{"compound": "BaAu2O4", "space_group": "I41/a", "system": "+2.4% uniaxial strain along [001]", "method": "HSE06", "calculated min. direct gap [eV]": 2.967}
{"compound": "chalcopyrite MgSiP2", "space_group": "I-42d", "system": "+3% uniaxial strain along [100], other dimensions held", "method": "M06-SX", "calculated min. direct gap [eV]": 1.995, "measured": "unstrained MgSiP2 (chalcopyrite, I-42d): band gap 2.34 eV (UV-vis-NIR transmittance)"}
{"compound": "Zn3InAlS6", "space_group": "R3m", "method": "HISS", "calculated min. direct gap [eV]": 0.887}
{"compound": "SiO2", "space_group": "P21/c", "system": "+1.5% biaxial strain in the (100) plane, other dimensions held", "method": "mTASK", "calculated min. direct gap [eV]": 9.357, "measured": "unstrained SiO2 (P42/mnm): optical gap 8.75 eV (single crystal, 290 K, optical absorption threshold)"}